Computed values

crystal  symmetry  system  theory  remark  result  measured
Zn3Hg3Se4Te2  Cm  at a pressure of 2 GPa  B1WC  -  calculated minimum vertical band gap 0.767 eV  -
InAl3P3As  Amm2  at 1 GPa  LAK  -  calculated minimum vertical band gap 1.730 eV  -
GaBi3SeTe5  Pm  -  rev-vdW-DF2  doubtful: the gap is so narrow that the bands may be crossed or inverted  calculated minimum vertical band gap 0.461 eV  -
Zn3CdSeTeS2  Pmm2  -  HLE16  -  calculated minimum vertical band gap 2.011 eV  -
AlLiCs2Cl6  Fm-3m  at a pressure of 1 GPa  evGW0@r²SCAN  -  calculated minimum vertical band gap 7.222 eV  -
CdSiO3 (cadmium metasilicate)  Ibam  fixed ZnSiO3 cell  RS-DDH  -  calculated minimum vertical band gap 5.673 eV  unstrained CdSiO3 (P21/c): band gap = 5.1 eV (powder, 10 K, synchrotron UV-VUV luminescence excitation edge)
Al2Ga2B3Sb7  I-4m2  -  LDA  -  calculated minimum vertical band gap 0.155 eV  -
Cs3P  P6/mmm  -  r²SCAN50  -  calculated minimum vertical band gap 1.017 eV  -
AgAl3As2Se2  P-4m2  -  HSE06  -  calculated minimum vertical band gap 2.093 eV  -
HP-bismuth(III) oxide  -  +1.6% equibiaxial strain in (0001)  HSE06  -  calculated minimum vertical band gap 2.760 eV; energy relative to the unstrained structure 2.088 meV per atom; mean in-plane stress (negative in compression) 1.284 GPa  unstrained Bi2O3 (β, tetragonal, P-421c): band gap = 2.58 eV
Zn3CdSe4  P3m1  fixed CdZn3S4 cell  HISS+SOC  -  calculated minimum vertical band gap 2.646 eV  Zn3CdSe4 (alloy, F-43m): band gap = 2.46 eV (film, 15 K, photoluminescence)
PtSSe  C2/m  -  HSE06+D3(BJ)  -  calculated minimum vertical band gap 1.512 eV  -